{"compound": "hexagonal WAsI", "space_group": "P-6m2", "method": "PBE+D3(BJ)", "Fermi-level density of states [states/eV per atom]": 0.811}
{"compound": "orthorhombic ZrSi", "space_group": "Cmmm", "system": "in the TiSi lattice", "method": "GGA-PBEsol", "lowest optical-branch frequency at the BZ center (negative for an imaginary mode) [cm-1]": 197.8}
{"compound": "Sr2MgReSe6", "space_group": "Fm-3m", "method": "r2SCAN meta-GGA", "N(E) within ~0.2 eV of EF [states/eV per atom]": 0.759}
{"compound": "trigonal K2As2SnS6", "space_group": "P-3", "system": "uniaxially strained by +0.75% along [11-20]", "method": "GGA-PBEsol", "cell volume per atom [Å^3/atom]": 25.3, "measured": "unstrained K2As2SnS6 (P-3): volume = 25.59 Å³/atom (293 K, diffraction)"}
{"compound": "orthorhombic ordered ZrNCl0.5Br0.5", "space_group": "Pmm2", "system": "biaxially strained by -0.8% in the (001) plane", "method": "PBE+D3(BJ)", "cell volume per atom [Å^3/atom]": 20.3}
{"compound": "Cs4HFBr2", "space_group": "Cmmm", "system": "-3.6% biaxial strain in the (010) plane", "method": "HSEsol", "calculated band gap Eg [eV]": 4.22}
{"compound": "Cd2ZnSSe2", "space_group": "Cm", "method": "r2SCAN meta-GGA", "cell volume per atom [Å^3/atom]": 25.6}
{"compound": "trigonal Sn2Ge5Pb", "space_group": "P3m1", "method": "GGA-PBEsol", "formation enthalpy [eV/atom]": 0.11}
{"compound": "tetragonal ordered InTe0.5S0.5", "space_group": "P4/mmm", "method": "GGA-PBE", "N(E) within ~0.2 eV of EF [states/eV per atom]": 0.390, "average band velocity magnitude at EF [10⁵ m/s]": 8.566}
{"compound": "NiAs-type MgTe", "method": "WC", "remark": "doubtful: it includes the strain energy of another functional's geometry", "relative energy vs. the wurtzite polymorph [meV/atom]": -20.51}
{"compound": "BaSnO2S", "space_group": "P4/mmm", "method": "MACE-MPA-0 (machine-learned potential)", "single-crystal elastic constant C44 [GPa]": 34.32, "ν_VRH": 0.227, "longitudinal sound velocity vl (polycrystalline) [km/s]": 4.862, "speed of sound (shear waves, polycrystal) [km/s]": 2.889, "Debye temperature from elastic wave velocities [K]": 359.7}
{"compound": "cubic Fe2CoNi", "space_group": "Fm-3m", "system": "under 6 GPa", "method": "GGA-PBE", "cell volume per atom [Å^3/atom]": 11.3}